Calculations on TiPd2 in Immm with r²SCAN yield a shear modulus G of 55.2 GPa, a modulus of elasticity of 150 GPa, a Poisson's coefficient ν of 0.36, a D_calc of 9.51 g/cm3, a bulk modulus of 176 GPa and a universal anisotropy of 2.0.
Calculations on Y2PdZn4Ga3 in P-4m2 with r²SCAN yield a shear modulus G of 35.7 GPa, a modulus of elasticity of 95.0 GPa, a Poisson's coefficient ν of 0.33, a D_calc of 7.00 g/cm3, a bulk modulus of 92.9 GPa and a universal anisotropy of 0.20.
Calculations on La5MgZn6 in Immm with r²SCAN yield a shear modulus G of 21.9 GPa, a modulus of elasticity of 56.5 GPa, a Poisson's coefficient ν of 0.29, a D_calc of 6.16 g/cm3, a bulk modulus of 44.5 GPa and a universal anisotropy of 0.77.
Calculations on LaInTe2 in Amm2 with r²SCAN+rVV10 yield a shear modulus G of 32.0 GPa, a modulus of elasticity of 79.6 GPa, a Poisson's coefficient ν of 0.24, a D_calc of 6.81 g/cm3, a bulk modulus of 51.9 GPa and a universal anisotropy of 0.50.
With r²SCAN, we obtain for MoCrMn4 in F-43m a shear modulus G of 79.6 GPa, a modulus of elasticity of 184 GPa, a Poisson's coefficient ν of 0.16, a D_calc of 7.38 g/cm3, a bulk modulus of 89.5 GPa and a universal anisotropy of 0.02.
Calculations on Ti4Co5In in P4/mmm with r²SCAN yield a shear modulus G of 89.8 GPa, a modulus of elasticity of 225 GPa, a Poisson's coefficient ν of 0.25, a D_calc of 7.29 g/cm3, a bulk modulus of 153 GPa and a universal anisotropy of 0.02.
With r²SCAN, we obtain for zircon-type lutetium orthophosphate in I41/amd a shear modulus G of 75.7 GPa, a modulus of elasticity of 197 GPa, a Poisson's coefficient ν of 0.30, a D_calc of 6.52 g/cm3, a bulk modulus of 158 GPa and a universal anisotropy of 2.4. In experiments on it, the shear modulus is 73.3 GPa (Hill average of elastic constants measured by Brillouin scattering), the Young's modulus is 192.1 GPa (Hill average of elastic constants measured by Brillouin scattering), the Poisson's ratio is 0.31 (Hill average of elastic constants measured by Brillouin scattering), the density is 6.53 g/cm³ and the bulk modulus is 169.3 GPa (Hill average of elastic constants measured by Brillouin scattering).
Calculations on HfMoAg in P4/nmm with r²SCAN yield a shear modulus G of 70.1 GPa, a modulus of elasticity of 184 GPa, a Poisson's coefficient ν of 0.31, a D_calc of 11.9 g/cm3, a bulk modulus of 162 GPa and a universal anisotropy of 0.13.
With r²SCAN+rVV10, we obtain for CsSmCdTe3 in Cmcm a shear modulus G of 13.7 GPa, a modulus of elasticity of 33.9 GPa, a Poisson's coefficient ν of 0.23, a D_calc of 5.71 g/cm3, a bulk modulus of 19.9 GPa and a universal anisotropy of 1.2. When it is measured, the density is 5.689 g/cm³ (orthorhombic, calculated from X-ray cell).
With r²SCAN, we obtain for CaYAgSn in F-43m a shear modulus G of 31.0 GPa, a modulus of elasticity of 78.7 GPa, a Poisson's coefficient ν of 0.27, a D_calc of 5.75 g/cm3, a bulk modulus of 57.2 GPa and a universal anisotropy of 0.21.
With r²SCAN, we obtain for Zr2Fe2Ge2C in C2/m a shear modulus G of 87.8 GPa, a modulus of elasticity of 222 GPa, a Poisson's coefficient ν of 0.26, a D_calc of 7.27 g/cm3, a bulk modulus of 154 GPa and a universal anisotropy of 0.59.
With r²SCAN, we obtain for Ru2RhPt6 in C2/m a shear modulus G of 102 GPa, a modulus of elasticity of 272 GPa, a Poisson's coefficient ν of 0.34, a D_calc of 18.5 g/cm3, a bulk modulus of 281 GPa and a universal anisotropy of 0.33.
With r²SCAN+rVV10, we obtain for BaCaS2 in P63/mmc a shear modulus G of 31.2 GPa, a modulus of elasticity of 78.2 GPa, a Poisson's coefficient ν of 0.25, a D_calc of 3.69 g/cm3, a bulk modulus of 52.6 GPa and a universal anisotropy of 0.17.
Calculations on Mn2NiGe in P4/mmm with r²SCAN yield a shear modulus G of 71.0 GPa, a modulus of elasticity of 177 GPa, a Poisson's coefficient ν of 0.24, a D_calc of 7.66 g/cm3, a bulk modulus of 114 GPa and a universal anisotropy of 0.44.
Calculations on Y8Te4Se3S in R-3m with r²SCAN+rVV10 yield a shear modulus G of 35.5 GPa, a modulus of elasticity of 92.1 GPa, a Poisson's coefficient ν of 0.30, a D_calc of 5.96 g/cm3, a bulk modulus of 75.9 GPa and a universal anisotropy of 2.7.
Calculations on Ba2MgGa4Ge3 in P-4m2 with r²SCAN yield a shear modulus G of 22.3 GPa, a modulus of elasticity of 58.2 GPa, a Poisson's coefficient ν of 0.30, a D_calc of 5.62 g/cm3, a bulk modulus of 49.5 GPa and a universal anisotropy of 1.3.
With r²SCAN, we obtain for Sc3Mn2PtGe3 in Amm2 a shear modulus G of 68.9 GPa, a modulus of elasticity of 170 GPa, a Poisson's coefficient ν of 0.24, a D_calc of 7.06 g/cm3, a bulk modulus of 107 GPa and a universal anisotropy of 0.15.
With r²SCAN, we obtain for Sr2PtAuP2 in P-6m2 a shear modulus G of 41.1 GPa, a modulus of elasticity of 105 GPa, a Poisson's coefficient ν of 0.28, a D_calc of 7.72 g/cm3, a bulk modulus of 77.2 GPa and a universal anisotropy of 0.36.
Calculations on Ni2V2O7 (nickel pyrovanadate) in P21/c with r²SCAN+U yield a shear modulus G of 58.5 GPa, a modulus of elasticity of 150 GPa, a Poisson's coefficient ν of 0.28, a D_calc of 4.40 g/cm3, a bulk modulus of 115 GPa and a universal anisotropy of 0.09.
With r²SCAN, we obtain for Y12Cu6Sn in Im-3 a shear modulus G of 27.8 GPa, a modulus of elasticity of 71.7 GPa, a Poisson's coefficient ν of 0.29, a D_calc of 5.38 g/cm3, a bulk modulus of 57.1 GPa and a universal anisotropy of 0.09.
With r²SCAN, we obtain for YIr6B5 in C2/m a shear modulus G of 98.0 GPa, a modulus of elasticity of 259 GPa, a Poisson's coefficient ν of 0.32, a D_calc of 14 g/cm3, a bulk modulus of 239 GPa and a universal anisotropy of 1.2.
With r²SCAN, we obtain for MnCrVSe4 in Cm a shear modulus G of 35.3 GPa, a modulus of elasticity of 90.8 GPa, a Poisson's coefficient ν of 0.28, a D_calc of 5.55 g/cm3, a bulk modulus of 70.1 GPa and a universal anisotropy of 0.07.
With r²SCAN, we obtain for Ag5Zn2Al2 in P-1 a shear modulus G of 28.4 GPa, a modulus of elasticity of 77.0 GPa, a Poisson's coefficient ν of 0.36, a D_calc of 8.16 g/cm3, a bulk modulus of 83.9 GPa and a universal anisotropy of 1.7.
Calculations on BaCo2Ga2 in Fddd with r²SCAN yield a shear modulus G of 20.2 GPa, a modulus of elasticity of 54.2 GPa, a Poisson's coefficient ν of 0.34, a D_calc of 6.51 g/cm3, a bulk modulus of 51.7 GPa and a universal anisotropy of 1.3.
With r²SCAN, we obtain for Bi2MoO6 in Pbca a shear modulus G of 59.2 GPa, a modulus of elasticity of 127 GPa, a Poisson's coefficient ν of 0.07, a D_calc of 8.41 g/cm3, a bulk modulus of 48.1 GPa and a universal anisotropy of 1.1. In the lab, Bi2MoO6 (γ, Pca21) shows a density of 8.26 g/cm³ (observed density).
With r²SCAN, we obtain for PdNb4S8 in P63/mmc a shear modulus G of 39.1 GPa, a modulus of elasticity of 101 GPa, a Poisson's coefficient ν of 0.29, a D_calc of 5.08 g/cm3, a bulk modulus of 76.0 GPa and a universal anisotropy of 1.7.
Calculations on Sr2La6Cu3IrO16 in C2/m with r²SCAN yield a shear modulus G of 43.4 GPa, a modulus of elasticity of 117 GPa, a Poisson's coefficient ν of 0.35, a D_calc of 7.11 g/cm3, a bulk modulus of 133 GPa and a universal anisotropy of 1.0.
Calculations on Nb2BN in Cmcm with r²SCAN yield a shear modulus G of 187 GPa, a modulus of elasticity of 465 GPa, a Poisson's coefficient ν of 0.24, a D_calc of 7.92 g/cm3, a bulk modulus of 299 GPa and a universal anisotropy of 0.18. Measurements on it find a density of 7.85 g/cm³ (orthorhombic, powder, X-ray density, nitrogen-deficient Nb2BN(1-x), X-ray diffraction).
Calculations on Sc4RhAl in F-43m with r²SCAN yield a shear modulus G of 34.5 GPa, a modulus of elasticity of 90.8 GPa, a Poisson's coefficient ν of 0.32, a D_calc of 4.12 g/cm3, a bulk modulus of 82.2 GPa and a universal anisotropy of 0.12.
Calculations on Mn5Al2B2 in Cmce with r²SCAN yield a shear modulus G of 91.6 GPa, a modulus of elasticity of 220 GPa, a Poisson's coefficient ν of 0.20, a D_calc of 5.67 g/cm3, a bulk modulus of 122 GPa and a universal anisotropy of 0.31.
With r²SCAN+rVV10, we obtain for Sr(HSeO3)2 (strontium hydrogen selenite) in P-1 a shear modulus G of 17.4 GPa, a modulus of elasticity of 44.4 GPa, a Poisson's coefficient ν of 0.28, a D_calc of 3.87 g/cm3, a bulk modulus of 28.8 GPa and a universal anisotropy of 2.4.
With r²SCAN, we obtain for MgZn7O8 in P3m1 a shear modulus G of 43.0 GPa, a modulus of elasticity of 117 GPa, a Poisson's coefficient ν of 0.37, a D_calc of 5.36 g/cm3, a bulk modulus of 147 GPa and a universal anisotropy of 0.05.